Simulation summary

HSE predicts that tetragonal Na<sub>2</sub>TiWN<sub>4</sub> (space group I-4, tetragonal) has a theoretical band gap of 3.55 eV.

SevenNet-0 (machine-learned potential) predicts that hexagonal RePt<sub>3</sub> (space group P6<sub>3</sub>/mmc, hexagonal) has an elastic constant C11 of 259.5 GPa, an elastic constant C12 of 288.4 GPa, an elastic constant C13 of 280.5 GPa, an elastic constant C33 of 387.3 GPa and an elastic constant C44 of 40.43 GPa.

GGA-PBEsol predicts that tetragonal Ba<sub>2</sub>AgTl<sub>4</sub>Al<sub>3</sub> (space group P-4m2, tetragonal) has an energy of formation of -0.22 eV per atom.

MACE-MPA-0 (machine-learned potential) predicts that tetragonal In<sub>2</sub>PSb (space group P-4m2, tetragonal) (remark: without LO-TO splitting) has a top optical phonon of 189 cm⁻¹.

HSE predicts that AgCuCl6 (space group R-3) (at 3 GPa) (remark: doubtful) has a theoretical smallest direct gap of 0.542 eV.

DD-RSH-CAM gives cubic double perovskite Sr<sub>2</sub>AlNbO<sub>6</sub> (uniaxial ε_[111] = +3.6%, ε<sub>⊥</sub> = 0) a theoretical smallest direct gap of 5.764 eV.

r²SCAN predicts that PtCu (space group C2) has a volume of 13.6 Å³ per atom.

HSE gives Zn3P2O8 (space group P-1) (-2.25% uniaxial strain along [010], other dimensions held) a theoretical band gap of 5.36 eV.

PET-OMat-S (machine-learned potential) gives trigonal Al<sub>3</sub>CoNi (space group P3m1, trigonal) (lattice fixed to that of Al<sub>3</sub>NiPt) a bulk modulus of 87 GPa.

PET-OMAD-S+D3(BJ) (machine-learned potential) gives orthorhombic KNbO<sub>3</sub> (under 5 GPa pressure) a volume of 12.2 Å³ per atom. In experiments on KNbO3 (Amm2) at ambient pressure, the volume is 12.94 Å³/atom (diffraction).

r²SCAN predicts that hexagonal Zr<sub>6</sub>IrSb<sub>2</sub> (space group P-62m, hexagonal) (ε<sub>biax</sub> = -2.4% in the (0001) plane) has a volume of 21.4 Å³ per atom.

PET-OMat-S (machine-learned potential) predicts that tetragonal YbScRh<sub>2</sub>Te<sub>2</sub> (space group P-4m2, tetragonal) (ε<sub>biax</sub> = -0.5% in the (001) plane) has a volume of 21.6 Å³ per atom.

vdW-DF-cx predicts that orthorhombic Pb<sub>2</sub>SeTe (space group Pmn2<sub>1</sub>, orthorhombic) has a volume of 32.0 Å³ per atom.

r²SCAN gives Li2BiSbS2Cl4 (space group Amm2) (remark: doubtful: it includes the strain energy of another functional's geometry) an energy of formation of -1.21 eV per atom.

HSE gives rhombohedral BaMg<sub>2</sub>As<sub>2</sub>O<sub>8</sub> (space group R-3, rhombohedral) a theoretical smallest direct gap of 5.768 eV.

LDA predicts that FePtNi2 (space group P4/mmm) (remark: doubtful) has a mean Fermi velocity of 2.684 10⁵ m/s.

GGA-PBEsol predicts that monoclinic FeCo<sub>3</sub>Si<sub>2</sub> (space group C2/m, monoclinic) (under 7.5 GPa pressure) has a lattice constant a of 6.553 Å, a lattice constant b of 3.898 Å, a lattice constant c of 4.808 Å, a density of 7.818 g/cm³, a mean distance to the nearest neighbour of 2.287 Å and a shortest distance from Co to its first shell of neighbours of 2.230 Å.

PET-OMat-S (machine-learned potential) predicts that hexagonal NbZnGa (space group P6<sub>3</sub>/mmc, hexagonal) has a bulk modulus of 132 GPa.

GGA-PBEsol predicts that Ag4Au5Pd (space group P2/m) has a bulk modulus of 155 GPa.

GGA-PBEsol gives NbV4Co (space group F-43m) (remark: without LO-TO splitting) a top optical phonon of 413 cm⁻¹.

PET-OMat-S (machine-learned potential) predicts that cubic Ru<sub>7</sub>Co (space group Fm-3m, cubic) (ε<sub>biax</sub> = -1.6% in the (001) plane) has a volume of 13.2 Å³ per atom.

rVV10 gives monoclinic C<sub>12</sub>F<sub>8</sub>N<sub>4</sub>O<sub>2</sub> (space group C2/m, monoclinic) a volume of 11.5 Å³ per atom.

HSE06+D3 predicts that trigonal LuHBrI (space group P-3m1, trigonal) (P-3m1-type order, 10% pairs of dissimilar atoms) has a lattice constant a of 3.832 Å, a lattice constant c of 15.07 Å, a density of 6.635 g/cm³ and a mean distance to the nearest neighbour of 2.586 Å.

GGA-PBEsol predicts that rhombohedral Y<sub>2</sub>ScAlO<sub>6</sub> (space group R-3, rhombohedral) (uniaxially strained by -1.6% along [0001]) has a lowest optical phonon at the zone centre (negative if imaginary) of 123.0 cm⁻¹, a mean electronic relative permittivity of 4.536, a long-wavelength refractive index (mean over directions) of 2.130 and a birefringence (extraordinary less ordinary index) of -0.132.

GGA-PBEsol gives orthorhombic Mn<sub>2</sub>Co<sub>3</sub>Al (space group Cmmm, orthorhombic) (uniaxially strained by -1% along [001]) a longest distance from Al to its first shell of neighbours of 2.813 Å and a mean transverse strain of 0.365 %.

HSE06@PBE gives In6WO12 (space group R-3) a theoretical band gap of 3.58 eV.

AM05 gives La5Ag4Si (space group P4/mmm) a theoretical band gap of 0.00 eV.

GW (G₀W₀@r2SCAN) predicts that ZnHgSSe (space group P3m1) (-4.5% biaxial strain in the (10-10) plane) has a theoretical band gap of 1.13 eV.

MACE-MPA-0 (machine-learned potential) gives tetragonal HfNb<sub>5</sub>WN<sub>7</sub> (space group I4mm, tetragonal) a shear modulus (Hill average) of 109.1 GPa, a Young's modulus (Hill average) of 293.1 GPa, an elastic constant C11 of 482.4 GPa, an elastic constant C12 of 323.5 GPa, an elastic constant C13 of 200.6 GPa and an elastic constant C33 of 435.1 GPa.

r2SCAN+rVV10 gives tetragonal MnNiZn<sub>2</sub> (space group I4/mmm, tetragonal) (under 3 GPa pressure) a theoretical band gap of 0.00 eV.

HSE predicts that D03 Fe<sub>3</sub>Al (uniaxially strained by -1.2% along [111]) (remark: doubtful: the cells may be in different spin or electronic states, so their differences needn't come from the stated change) has a volume of 12.7 Å³ per atom.

SCAN+rVV10 predicts that hexagonal K<sub>6</sub>AsBi (space group P-6m2, hexagonal) (+1% (10-10) biaxial strain, out-of-plane dimension fixed) has an energy relative to the unstrained cell of 0.718 meV/atom and a mean in-plane stress, positive in tension of 0.312 GPa.